DFT results

As2IrRuSr [I-4m2] by PET-OMAD-S (machine-learned potential) (remark: without LO-TO splitting) → highest-frequency Γ mode without LO–TO splitting 259 cm⁻¹
MgLaNi2Ga2 [P-3m1] by DFT (PBEsol) (remark: without LO-TO splitting) → highest-frequency Γ mode without LO–TO splitting 306 cm⁻¹
mercuric telluride (HgTe) [F-43m], (110) biaxial strain, ε = +1.5% by DFT (r2SCAN) (remark: without LO-TO splitting) → highest-frequency Γ mode without LO–TO splitting 97 cm⁻¹; vs experiment: HgTe (zinc blende, F-43m): highest zone-centre phonon 116 cm⁻¹ (film, 1.5 K, resonant Raman scattering)
B19 IrW, (001) biaxial strain, ε = +1.6% by hybrid DFT (HSE06) (remark: without LO-TO splitting) → highest-frequency Γ mode without LO–TO splitting 187 cm⁻¹
As3I4PTe4 [P3m1], +2.4% uniaxial deformation along [1-100] by rVV10 (remark: without LO-TO splitting) → highest-frequency Γ mode without LO–TO splitting 237 cm⁻¹
Ba3MgO [Pm-3m], +2% biaxial strain in the (001) plane by DFT (r2SCAN) (remark: without LO-TO splitting) → highest-frequency Γ mode without LO–TO splitting 164 cm⁻¹
ordered Ta0.5Nb0.5P [Pmm2], ε_biax = +1.5% in the (010) plane, all other strains zero by PET-OMat-S (machine-learned potential) (remark: without LO-TO splitting) → highest-frequency Γ mode without LO–TO splitting 374 cm⁻¹
V3S2 [I4/mmm], at 6 GPa by HSE06+D3(BJ) (remark: without LO-TO splitting) → highest-frequency Γ mode without LO–TO splitting 452 cm⁻¹
TlCdInCl6 [P312] by hybrid DFT (HSE06) (remark: without LO-TO splitting) → highest-frequency Γ mode without LO–TO splitting 267 cm⁻¹
In3Ga2AlSb6 [P-4m2] by DFT (PBEsol) (remark: without LO-TO splitting) → highest-frequency Γ mode without LO–TO splitting 307 cm⁻¹
CaO4Ru [I41/a], (001) biaxial strain, ε = -1% by DFT (PBEsol) (remark: without LO-TO splitting) → highest-frequency Γ mode without LO–TO splitting 824 cm⁻¹
Rh3Sb [Pm-3m], (001) biaxial strain, ε = -1.2% by HISS (remark: without LO-TO splitting) → highest-frequency Γ mode without LO–TO splitting 267 cm⁻¹
TiPd2 [I4/mmm], +1% uniaxial strain along [100] by DFT-LDA (remark: without LO-TO splitting) → highest-frequency Γ mode without LO–TO splitting 221 cm⁻¹
La3Zn2 [Immm] by DFT (PBEsol) (remark: without LO-TO splitting) → highest-frequency Γ mode without LO–TO splitting 154 cm⁻¹
CuScSi [P63/mmc] by hybrid DFT (HSE06) (remark: without LO-TO splitting) → highest-frequency Γ mode without LO–TO splitting 350 cm⁻¹
CuGaNi2 [P4/mmm], [110]–[001] shear strain: +2.25% by hybrid DFT (HSE06) (remark: without LO-TO splitting) → highest-frequency Γ mode without LO–TO splitting 275 cm⁻¹
N5TaW4 [Amm2] by MACE-MPA-0 (machine-learned potential) (remark: without LO-TO splitting) → highest-frequency Γ mode without LO–TO splitting 555 cm⁻¹
zinc(II) oxide (ZnO), +1% uniaxial deformation along [1-100] by DFT (r2SCAN) (remark: without LO-TO splitting) → highest-frequency Γ mode without LO–TO splitting 541 cm⁻¹; vs experiment: ZnO (P63mc): highest zone-centre phonon 552 cm⁻¹ (the silent B1 mode, at 10 K, by inelastic neutron scattering, on a single crystal)
hafnium orthosilicate (HfSiO4) [I41/amd], ε_biax = +2% in the (110) plane, all other strains zero by DFT (r2SCAN) (remark: without LO-TO splitting) → highest-frequency Γ mode without LO–TO splitting 968 cm⁻¹; vs experiment: unstrained HfSiO4 (I41/amd): highest zone-centre phonon 1018 cm⁻¹ (Raman spectroscopy)
gallium niobate (GaNbO4) [C2/m], ε_biax = +4.5% in the (010) plane, all other strains zero by DFT (PBEsol) (remark: without LO-TO splitting) → highest-frequency Γ mode without LO–TO splitting 818 cm⁻¹
Zr2V2CN [P2/m] by r2SCAN+D3(BJ) (remark: without LO-TO splitting) → highest-frequency Γ mode without LO–TO splitting 677 cm⁻¹
Zn8S6TeSe [Pm] by MACE-MPA-0 (machine-learned potential) (remark: without LO-TO splitting) → highest-frequency Γ mode without LO–TO splitting 293 cm⁻¹
LaO2Y [R-3m], under an applied pressure of 3 GPa by DFT (PBEsol) (remark: without LO-TO splitting) → highest-frequency Γ mode without LO–TO splitting 584 cm⁻¹
AgAl3As2Te2 [P-4m2], (100) biaxial strain, ε = -1.6% by DFT (PBEsol) (remark: without LO-TO splitting) → highest-frequency Γ mode without LO–TO splitting 373 cm⁻¹
Mo2NZr [Cmmm] by hybrid DFT (HSE06) (remark: without LO-TO splitting) → highest-frequency Γ mode without LO–TO splitting 578 cm⁻¹
Cd2Mn3Ti6Tl [Cmmm] by DFT (r2SCAN) (remark: without LO-TO splitting) → highest-frequency Γ mode without LO–TO splitting 310 cm⁻¹
Bi2LaLi2Na [P-3m1] by DFT (PBEsol) (remark: without LO-TO splitting) → highest-frequency Γ mode without LO–TO splitting 336 cm⁻¹
half-Heusler GeNiTi by PET-OMAD-S (machine-learned potential) (remark: without LO-TO splitting) → highest-frequency Γ mode without LO–TO splitting 286 cm⁻¹
Cl6GeRbSc [P312], (10-10) biaxial strain, ε = -1.5% by DFT (r2SCAN) (remark: without LO-TO splitting) → highest-frequency Γ mode without LO–TO splitting 306 cm⁻¹
4H-germanium [P63/mmc] by SG4 (remark: without LO-TO splitting) → highest-frequency Γ mode without LO–TO splitting 285 cm⁻¹; vs experiment: Ge (diamond, Fd-3m): highest zone-centre phonon 300.6 cm⁻¹ (Raman)
lutetium pyrogermanate (Lu2Ge2O7) [C2/m] by DFT (PBEsol) (remark: without LO-TO splitting) → highest-frequency Γ mode without LO–TO splitting 951 cm⁻¹
zinc blende boron phosphide, [110]–[001] shear strain: +3% by DFT (r2SCAN) (remark: without LO-TO splitting) → highest-frequency Γ mode without LO–TO splitting 836 cm⁻¹; vs experiment: unstrained BP (zinc blende, F-43m): highest zone-centre phonon 794 cm⁻¹ (300 K, Raman scattering)